[r2SCAN] tetragonal BaPbO3, +2% biaxial strain parallel to (100) (remark: without LO-TO splitting): highest zone-center phonon frequency = 589 cm⁻¹
[HSE06] monoclinic ordered In0.625Al0.375P (#8), keeping the In5Al3As8 lattice: mean distance to the nearest neighbour = 2.522 Å, mean distance from the P site to its 4 nearest neighbours = 2.575 Å
[PBEsol] orthorhombic SrCaAuAl (#38): density of states within about 0.2 eV of the Fermi level = 0.845 states/eV per atom, mean Fermi velocity = 4.009 10⁵ m/s, shear modulus (Hill average) = 12.93 GPa, Young's modulus (Hill average) = 34.49 GPa, Drude plasma energy (mean over directions) = 4.121 eV, resistivity times mean free path, ρλ (mean over directions) = 14.43 10⁻¹⁶ Ω m²
[MACE-MPA-0+D3(BJ) (machine-learned potential)] monoclinic ordered Sr0.5Ca0.5I2 (#10): volume = 42 Å³ per atom
[r²SCAN+rVV10] cubic TiCo2In (#225) (remark: doubtful): calculated band gap = 0.0 eV
[M06-HF] epsilon-InSe, [0001] axis strained uniaxially by -3%: calculated smallest direct gap = 5.634 eV [lab value: unstrained InSe (P-6m2): band gap 1.31 eV (4 K, near-band-edge photoluminescence peak)]
[r2SCAN] orthorhombic Na4InI5 (#71) (remark: doubtful): mean electron effective mass = 0.35 electron masses
[MACE-MPA-0 (machine-learned potential)] monoclinic CaZrGe2O7 (#5): volume = 14 Å³ per atom
[LDA] rhombohedral TlSbTe2 (#160): calculated band gap = 0.0 eV
[rVV10] hexagonal ReMo3Se8 (#187): bulk modulus = 45 GPa
[HSE06] Ga2AlP3 (I-4m2), at 4.5 GPa: calculated band gap = 2.2 eV
[PBEsol] tetragonal Au5AgZn (#123): lowest optical phonon at the zone centre (negative if imaginary) = 57.39 cm⁻¹, resistivity from phonons at 300 K (in the basal plane) = 5.889 μΩ cm, resistivity from phonons at 300 K (along c) = 7.287 μΩ cm, electron-phonon coupling constant λ = 0.302, electrons' mean free path at 300 K = 20.81 nm
[PBEsol] NaIn3P2Se2 (P-4m2) (remark: without LO-TO splitting): highest zone-center phonon frequency = 322 cm⁻¹
[rSCAN] Hf2NbBi (P4/mmm) (remark: doubtful: it includes the strain energy of another functional's geometry): formation energy = -0.2 eV per atom
[HSE06] Cd3S2Se (Immm), at 1 GPa: lattice constant a = 3.892 Å, lattice constant b = 5.515 Å, lattice constant c = 11.69 Å, density = 6.359 g/cm³, mean distance to the nearest neighbour = 2.713 Å, shortest distance from Cd to its first shell of neighbours = 2.692 Å
[HSE06+BSE] monoclinic SiSH2 (#8): binding energy of the lowest direct exciton = 0.599 eV, energy of the lowest bright exciton = 2.616 eV, refractive index at 589 nm with excitons = 2.935
[r²SCAN+SOC] RhSbSe (P213): volume = 20 Å³ per atom
[OFR2] tetragonal Sc2CoAl8 (#123): formation energy = -0.5 eV per atom
[r²SCAN+SOC] RbCsPtF6 (P312): mean electron effective mass = 3.55 electron masses
[PBEsol] cubic W3Ag (#221): formation energy = 0.5 eV per atom
[PET-MAD-S 1.6 (machine-learned potential)] tetragonal MgPb2Zn2Se5 (#119): lowest optical phonon at the zone centre (negative if imaginary) = -38.50 cm⁻¹
[r2SCAN] orthorhombic Na2H2I3Br (#42): formation energy = -0.9 eV per atom
[PBEsol] orthorhombic HfWGa (#74): bulk modulus = 184 GPa
[r2SCAN] tetragonal VAgZn2 (#123), keeping the VAgAl2 lattice: resistivity at 300 K = 25 μΩ cm
[BLYP] hexagonal BaY (#187): resistivity times mean free path, ρλ (in the basal plane) = 16.80 10⁻¹⁶ Ω m², resistivity times mean free path, ρλ (along c) = 15.90 10⁻¹⁶ Ω m²
[r2SCAN] CdZn4S2Te3 (R3m), +0.8% biaxial strain in the (10-10) plane (remark: without LO-TO splitting): highest zone-center phonon frequency = 317 cm⁻¹
[PBEsol] orthorhombic TaZrMo2P4 (#25): lowest optical phonon at the zone centre (negative if imaginary) = 114.4 cm⁻¹, electron-phonon coupling constant λ = 0.247, electrons' mean free path at 300 K = 8.448 nm
[r2SCAN] Pb3Ge5 (Amm2): density = 6.927 g/cm³, mean distance to the nearest neighbour = 2.602 Å, lattice constant a = 4.360 Å, lattice constant b = 8.602 Å, lattice constant c = 12.59 Å, mean distance from the Pb site to its 4 nearest neighbours = 2.777 Å
[LDA] tetragonal W2RuPt (#123): elastic Debye temperature = 429.8 K
[PBEsol] Ti3Ni3GeSi2 (P-62m): formation energy = -0.8 eV per atom
[MS-B86bl] rhombohedral CdSe (#160): volume = 30 Å³ per atom [lab value: CdSe (P63mc): volume 28.05 Å³/atom (diffraction)]
[HSE06] tetragonal LaScGa2 (#123): formation energy = -0.6 eV per atom